Calculated properties

NbMo2Si6 (C222, #21), vanadium substituting for Mo, 1-in-8 replacement | r2SCAN | ΔE_sub 0.0 eV
Tl2Cu2GeTe4 (110) (Fmm2, #42), 16.5 Å thin film | PBEsol | calculated bandgap energy 0.4 eV
AuSnSb (Pbca, #61) | PET-OMAD-S (machine-learned potential) | lowest optical phonon frequency at Γ (imaginary shown as negative) 25.52 cm-1
Cd4HgS3Te2 (Cm, #8) | PBEsol | bulk modulus K 51 GPa
SrPd3Ga (P4/nmm) | PBEsol | E_f -0.6 eV/atom
CaWO4 (010) (P2/c, #13), 11.5 Å thin film | r2SCAN | surface energy γ 0.4 J m⁻²
Au2CuSn3 (Cmcm), (010) surface, 11.2 Å film | r2SCAN+SOC | electronic density of states near the Fermi level (within about 0.2 eV) 0.446 states/eV per atom
KSrSb (10-10) (P6_3/mmc, #194), 5.0 Å thin film | SCAN+rVV10 | electron work function 3.3 eV
H2MnPCO6 (C2/m, #12), point defect Ni_Mn, 1-in-4 replacement | PBEsol+DMFT | largest long-lived d-shell local moment in the paramagnetic state 4.887 μ_B | maximum short-time (τ = 0) d-shell moment 4.898 μ_B
Ba2Au3Si (Pmm2, #25), point defect Si_Au^0 (next to 3 Au), 24-atom supercell | r2SCAN | electronic density of states near the Fermi level (within about 0.4 eV) 0.513 states/eV per atom
GaAl3P3As, (11-20) film, about 10 Å thick (on the ordered crystal's own axes), with Sb for the outermost As | optPBE-vdW | electron affinity χ 4.0 eV
Ti4As3 (I-43d, #220), point defect Si_As, 1-in-12 replacement | r2SCAN | electronic density of states near the Fermi level (within about 0.4 eV) 0.735 states/eV per atom
WSnS2Se2 (P-6m2), In substituting for Sn, 1 in 4 | rVV10 (remark: doubtful: it relaxed to a cell whose proportions differ from the given one's by over 8%) | electronic density of states near the Fermi level (within about 0.4 eV) 0.387 states/eV per atom
B3PAsSb (Cm) | SCAN | CBM effective mass 0.29 mₑ
YTaN2O (001) (Pnma, #62), 11.0 Å thin film | r2SCAN+rVV10 (remark: doubtful: it includes the strain energy of another functional's geometry) | surface energy γ 2.0 J m⁻²
Ba4Ca5 (I4/mmm, #139), point defect Sr_Ba, 1-in-12 replacement | HSE12 | electronic density of states near the Fermi level (within about 0.4 eV) 1.075 states/eV per atom
BaAg2O2 (I41/amd) | r2SCAN | atomic volume 19 Å3/atom
MnIr3Al2 (P4/mmm, #123), point defect Ga_Al, 1-in-8 replacement | PBEsol | electronic density of states near the Fermi level (within about 0.4 eV) 0.422 states/eV per atom | net spin magnetic moment per cell 0.055 μ_B | maximum local spin moment 3.413 μ_B
Hg3As2Cl2 (P-1, #2), point defect V_As^0, vs. pure elements, 35 atoms/cell | r2SCAN+D3(BJ) | E_f 1.3 eV
scheelite LuVO4, point defect Dy_Lu, 1-in-4 replacement | HSE06 (remark: doubtful) | calculated maximum gap around the Fermi energy 4.172 eV | calculated HOMO-LUMO gap 4.172 eV; vs observed: undoped LuVO4 (I41/amd): band gap 3.79 eV (normal-incidence reflectance maximum)
ordered Hg0.5Zn0.5Se (Pna2_1, #33) | HSE06 | atomic volume 26 Å3/atom
fcc PuH2, point defect W_Pu, 1-in-8 replacement | LDA (remark: not the ground state) | electronic density of states near the Fermi level (within about 0.4 eV) 1.616 states/eV per atom | spin polarization ratio near the Fermi energy 81.62 % | net spin magnetic moment per cell 37.98 μ_B | maximum local spin moment 4.170 μ_B
W2TiSi2C5 (R3m, #160), point defect N_C (site 3 of 5), 1-in-20 replacement | r2SCAN | electronic density of states near the Fermi level (within about 0.4 eV) 0.384 states/eV per atom
Y7Pt2Se2 (Imm2) | OFR2 (remark: doubtful: it includes the strain energy of another functional's geometry) | E_f -1.2 eV/atom